Computed values

- Al2ZnSnN4 (Pm), on the lattice of Sc2ZnSnN4: HSE calculated smallest valence-to-conduction band gap at the same k-point 1.705 eV
- CsRb2Ir3S6 (Cm), +2% biaxial strain in the (001) plane, other dimensions held: MS-B86bl calculated smallest valence-to-conduction band gap at the same k-point 1.629 eV
- PNO (I212121), -3% biaxial strain in the (010) plane: HSE calculated smallest valence-to-conduction band gap at the same k-point 7.178 eV
- MgZn3O4 (Amm2): HSE calculated smallest valence-to-conduction band gap at the same k-point 3.064 eV; vs lab value: MgZn3O4 (alloy, P63mc): band gap 3.83 eV (film, optical absorption)